First-principles data

crystal, space group, expt., functional, volume [Å3/atom]
Li3Ge, Fm-3m, -, DFT (PBEsol), 15
malayaite (CaSnSiO5), -, volume = 12.17 Å³/atom (diffraction), HSE06 hybrid DFT, 12